PBE run on BiAlO3 [No. 155] finished: electron effective mass = 0.58 mₑ
PBEsol run on Sr2ZrTiO6 [No. 38] finished: volumetric mass density = 5.194 g cm⁻³, average nearest-neighbour interatomic distance = 2.064 Å, cell parameter a = 7.943 Å, unit-cell edge length b = 5.719 Å, cell length c = 5.775 Å, ⟨d⟩ from the Sr site to its 12 NNs = 2.859 Å
PBE run on SiSn [No. 187] finished: atomic volume = 27.9 Å^3/atom
r2SCAN run on Pb2ZrNbO6 [No. 99], -1.2% (001) biaxial strain finished: atomic volume = 14.1 Å^3/atom
PBEsol run on TaMoCo6 [No. 123] finished: atomic volume = 11.4 Å^3/atom
PBEsol run on AlSc4N5 [No. 87] finished: Hill shear modulus = 161.0 GPa, E_VRH = 387.5 GPa, stiffness matrix element C11 = 421.7 GPa, stiffness matrix element C12 = 120.0 GPa, stiffness matrix element C13 = 116.6 GPa
r2SCAN run on CuZnO2 [No. 156] finished: density of states within about 0.4 eV of the Fermi energy = 0.637 states/eV per atom
PBE run on ScVPSb [No. 186], [0001], [11-20] shear strain component = +2.25% finished: average nearest-neighbour interatomic distance = 2.505 Å, smallest first-neighbour distance of vanadium = 2.371 Å, maximum distance from V to its first-shell neighbors = 2.397 Å
PBEsol run on Ni4FePt3 [No. 139] finished: ΔHf = -0.11 eV per atom
PBE0@PBE run on Al5C3N [No. 194], uniaxial [0001] strain of +2%, laterally clamped finished: calculated band gap = 3.00 eV [lab value: unstrained Al5C3N (alloy, P63/mmc): band gap = 2.2 eV]
Stillinger-Weber (force field) run on CdHgSe2 [No. 8] finished: atomic volume = 27.9 Å^3/atom
HSE06@PBE run on CdZn3S3Se [No. 160], uniaxial [0001] strain of -1.5%, laterally clamped finished: calculated smallest direct gap = 2.572 eV
PET-OMat-S (machine-learned potential) run on Zr4CAs4 [No. 139], -3.6% (001) biaxial strain finished: energy relative to the unstrained structure = 30.82 meV per atom, mean in-plane normal stress in the tension-positive convention = -5.489 GPa
PBE run on SnSi7C8 [No. 160], +2% (0001) biaxial strain finished: cell parameter a = 3.220 Å, cell length c = 61.95 Å, volumetric mass density = 3.684 g cm⁻³, average nearest-neighbour interatomic distance = 1.909 Å, smallest first-neighbour distance of silicon = 1.854 Å, maximum distance from Si to its first-shell neighbors = 1.959 Å
PBEsol run on Ga2AsSb [No. 115], at the lattice parameters of In2AsSb finished: stiffness matrix element C44 = 28.30 GPa, polycrystalline P-wave velocity = 3.487 km/s, aggregate shear-wave velocity VS = 2.375 km/s, θD^el = 245.1 K
PET-OMAD-S (machine-learned potential) run on ZrMoCN [No. 160] finished: ΔHf = -0.85 eV per atom